Simulation summary

cubic ZnO2 (Pa-3) by HSE → lattice parameter a 4.896 angstrom, theoretical density 5.510 g/cm³, ⟨dNN⟩ 1.677 angstrom, minimum interatomic distance 1.460 angstrom [measured: a = 4.871 Å (cubic, X-ray diffraction), density = 5.5 g/cm³ (298 K)]
Cu3Au-type PtCu3, substitutional chromium impurity at the platinum site, 1 in 8 by r²SCAN → lattice parameter a 3.684 angstrom, mean dopant-site bond length (CN = 12) 2.602 angstrom, ΔV_atom/V_atom 0.023 %
Sc6Ir5Pt (Cmmm) by r²SCAN → lattice parameter a 4.449 angstrom, unit-cell edge length b 13.35 angstrom, unit-cell parameter c 6.762 angstrom
trigonal AgAlS2 (P3m1), substitutional selenium impurity at the sulfur site (4-fold site), 5.56% Se by HSE → lattice parameter a 3.531 angstrom, unit-cell parameter c 6.876 angstrom, mean dopant-site bond length (CN = 4) 2.487 angstrom, ΔV_atom/V_atom 0.929 %
monoclinic Ag2CdSiSe2Te2 (C2), substitutional thallium impurity at the cadmium site, 1 in 4 by r²SCAN → lattice parameter a 13.51 angstrom, unit-cell edge length b 6.181 angstrom, unit-cell parameter c 6.134 angstrom, mean dopant-site bond length (CN = 4) 2.967 angstrom, ΔV_atom/V_atom 1.506 %
tetragonal IrAu8 (I4/mmm) by r²SCAN → lattice parameter a 8.649 angstrom, unit-cell parameter c 4.116 angstrom
Mg3Cd2ZnSe6 (P3m1), Bi substituting for Se (next to 1 Mg and 3 Zn), 1 in 24 by r²SCAN → lattice parameter a 4.230 angstrom, unit-cell parameter c 20.84 angstrom, mean dopant-site bond length (CN = 4) 2.754 angstrom, ΔV_atom/V_atom 1.351 %
monoclinic NbTi3O8 (Cm), substitutional nitrogen impurity at the oxygen site (site 3 of 8), 1 in 24 by r²SCAN → lattice parameter a 10.36 angstrom, unit-cell edge length b 3.834 angstrom, unit-cell parameter c 7.689 angstrom, mean dopant-site bond length (CN = 3) 1.925 angstrom, ΔV_atom/V_atom -0.018 %
trigonal Hf2SnS5Se (P3m1), substitutional tellurium impurity at the selenium site, 1 in 4 by r2SCAN+D3(BJ) → lattice parameter a 3.662 angstrom, unit-cell parameter c 17.97 angstrom, mean dopant-site bond length (CN = 3) 2.859 angstrom, ΔV_atom/V_atom 1.236 %
MgSn3O4, sheet by GGA-PBEsol → lattice parameter a 3.852 angstrom, ⟨dNN⟩ 2.138 angstrom, thickness between the outermost atoms 6.982 angstrom, average bond length from Mg to its 4 closest atoms 1.969 angstrom
tetragonal NbOBr3 (P-421m) by HSE06+D3 → lattice parameter a 11.87 angstrom, unit-cell parameter c 3.909 angstrom [measured: a = 11.636, c = 3.953 Å (X-ray diffraction)]
Mg3V2O8 (Cmce) by r²SCAN → lattice parameter a 6.030 angstrom, unit-cell edge length b 11.44 angstrom, unit-cell parameter c 8.289 angstrom [measured: a = 6.061, b = 11.44, c = 8.312 Å (powder XRD, on the paper's own axes)]
triclinic Sn8Si7C (P1), substitutional gallium impurity at the silicon site (site 7 of 7), 1 in 14 by r²SCAN → lattice parameter a 4.085 angstrom, unit-cell edge length b 9.416 angstrom, unit-cell parameter c 11.07 angstrom, mean dopant-site bond length (CN = 4) 2.556 angstrom, ΔV_atom/V_atom 0.159 %
Ti5Ru8Al3 (P2/m), Ga substituting for Al (site 2 of 2), 1 in 6 by r²SCAN → lattice parameter a 6.790 angstrom, unit-cell edge length b 3.050 angstrom, unit-cell parameter c 10.90 angstrom, mean dopant-site bond length (CN = 14) 2.793 angstrom, ΔV_atom/V_atom 0.081 %
Ta2Nb5 (R-3m) by r²SCAN → lattice parameter a 4.669 angstrom, unit-cell parameter c 20.06 angstrom, theoretical density 10.87 g/cm³, ⟨dNN⟩ 2.850 angstrom, minimum interatomic distance 2.840 angstrom
trigonal Hf3ZrTaS10 (P3m1), substitutional titanium impurity at the hafnium site (site 2 of 3), 1 in 9 by rVV10 → lattice parameter a 3.611 angstrom, unit-cell parameter c 29.26 angstrom, mean dopant-site bond length (CN = 6) 2.479 angstrom, ΔV_atom/V_atom -0.888 %
TiS (P-6m2), Zr substituting for Ti, 1 in 18 by r²SCAN → lattice parameter a 3.279 angstrom, unit-cell parameter c 3.227 angstrom, mean dopant-site bond length (CN = 6) 2.544 angstrom, ΔV_atom/V_atom 1.324 %
DyNi2P2 (I4/mmm) by GGA-PBEsol → lattice parameter a 3.798 angstrom, unit-cell parameter c 9.399 angstrom
D022 NbAl3, substitutional indium impurity at the niobium site, 11.1% In by r²SCAN → lattice parameter a 3.881 angstrom, unit-cell parameter c 8.531 angstrom, mean dopant-site bond length (CN = 12) 2.900 angstrom, ΔV_atom/V_atom 1.896 %
rhombohedral Pt3Ni4 (R-3m), substitutional iridium impurity at the platinum site (next to 3 Ni and 9 Pt), 16.7% Ir by GGA-PBEsol → lattice parameter a 2.646 angstrom, unit-cell parameter c 43.87 angstrom, mean dopant-site bond length (CN = 12) 2.646 angstrom, ΔV_atom/V_atom -0.581 %
tetragonal Al (I4/mmm), substitutional iridium impurity, 3.12% Ir by GGA-PBEsol → lattice parameter a 2.820 angstrom, unit-cell parameter c 3.989 angstrom, mean dopant-site bond length (CN = 12) 2.763 angstrom, ΔV_atom/V_atom -1.898 %
tetragonal Hg3ZnTe4 (I-42m), substitutional copper impurity at the mercury site (site 1 of 2), 1 in 12 by r²SCAN → lattice parameter a 6.421 angstrom, unit-cell parameter c 12.74 angstrom, mean dopant-site bond length (CN = 4) 2.607 angstrom, ΔV_atom/V_atom -2.562 %
Mn6Al19Ga (Cm) by r²SCAN → lattice parameter a 12.98 angstrom, unit-cell edge length b 7.506 angstrom, unit-cell parameter c 7.847 angstrom
W2Mo5C7 (P-6m2), Si substituting for C (site 2 of 4), 4.76% Si by r²SCAN → lattice parameter a 2.930 angstrom, unit-cell parameter c 19.94 angstrom, mean dopant-site bond length (CN = 6) 2.347 angstrom, ΔV_atom/V_atom 2.187 %
Ag7Al (P4/mmm), Ni substituting for Al, 1 in 4 by r²SCAN → lattice parameter a 4.068 angstrom, unit-cell parameter c 8.129 angstrom, mean dopant-site bond length (CN = 12) 2.829 angstrom, ΔV_atom/V_atom -0.902 %
tetragonal PrCuSb2 (P4/nmm) by GGA-PBEsol → lattice parameter a 4.316 angstrom, unit-cell parameter c 9.747 angstrom, theoretical density 8.193 g/cm³, ⟨dNN⟩ 2.879 angstrom, minimum interatomic distance 2.645 angstrom [measured: a = 4.306, c = 10.164 Å (diffraction)]
monoclinic LiTlHgTe2 (C2/m) by HSE → lattice parameter a 14.76 angstrom, unit-cell edge length b 4.687 angstrom, unit-cell parameter c 11.49 angstrom, theoretical density 6.916 g/cm³, ⟨dNN⟩ 2.937 angstrom, angle between the a and c axes of the conventional cell 126.3 deg
hexagonal-diamond Ge (P63/mmc), substitutional bismuth impurity, 1 in 48 by r²SCAN → lattice parameter a 4.029 angstrom, unit-cell parameter c 6.628 angstrom, mean dopant-site bond length (CN = 4) 2.720 angstrom, ΔV_atom/V_atom 2.268 %
triclinic Cu2CdSnSe3Te (P1), substitutional bismuth impurity at the tin site, 1 in 5 by r²SCAN → lattice parameter a 5.960 angstrom, unit-cell edge length b 5.960 angstrom, unit-cell parameter c 7.247 angstrom, mean dopant-site bond length (CN = 4) 2.842 angstrom, ΔV_atom/V_atom 0.912 %
monoclinic HgZn2SSe2 (Cm) by r²SCAN → lattice parameter a 13.46 angstrom, unit-cell edge length b 4.023 angstrom, unit-cell parameter c 5.769 angstrom
cubic K2VBr6 (Fm-3m) by r²SCAN → lattice parameter a 10.32 angstrom
In5N4P (R3m) by r²SCAN → lattice parameter a 3.636 angstrom, unit-cell parameter c 45.43 angstrom, theoretical density 6.330 g/cm³, ⟨dNN⟩ 2.197 angstrom, minimum interatomic distance 2.146 angstrom